Calculated properties

Ca3SeO6 in R-3 / hybrid DFT (HSE06) / cell volume per atom 12.2 Å³/atom
Co4Pd in I4/mmm, biaxial ε∥ = +0.75%, (100) plane / PET-OMat-S (machine-learned potential) / cell volume per atom 12.0 Å³/atom
cubic Pt3Al, biaxial ε∥ = +1.6%, (110) plane / MEAM (force field) / cell volume per atom 14.7 Å³/atom
FeCo2Ir2ZnGa2 in P-4m2 / DFT (PBEsol) / cell volume per atom 12.5 Å³/atom
Cd3Zn3S2Te4 in P3m1 / DFT (PBEsol) / cell volume per atom 27.9 Å³/atom
Re2SiGe in P2_1 / DFT (PBEsol) / cell volume per atom 14.0 Å³/atom
CoNi3 in I4/mmm / DFT (r2SCAN) / cell volume per atom 10.6 Å³/atom
Co7Al in Fm-3m / OFR2 / cell volume per atom 10.7 Å³/atom
InGaAs2 in P3m1 / PET-OMat-S (machine-learned potential) / cell volume per atom 26.8 Å³/atom
MnS6F2 in C2/m, biaxial ε∥ = -3.6%, (010) plane / r2SCAN+rVV10 / cell volume per atom 17.7 Å³/atom
Mg2Cd2ZnTe5 in R3m / DFT (r2SCAN) / cell volume per atom 26.6 Å³/atom
Nb4VC3 in P63/mmc / DFT (PBEsol) / cell volume per atom 12.6 Å³/atom
SiF4 in C2/c / r2SCAN+D3(BJ) / cell volume per atom 13.6 Å³/atom [experiment: SiF4 (I-43m): volume = 15.83 Å³/atom (diffraction)]
PtAgCuAl in Pmmm / DFT (r2SCAN) / cell volume per atom 14.4 Å³/atom
SnSb in Pmna / DFT (PBEsol) / cell volume per atom 27.6 Å³/atom [experiment: SnSb (Fm-3m): volume = 28.79 Å³/atom (diffraction)]
Zr2InC MAX phase in P6_3/mmc / SG4 / cell volume per atom 17.9 Å³/atom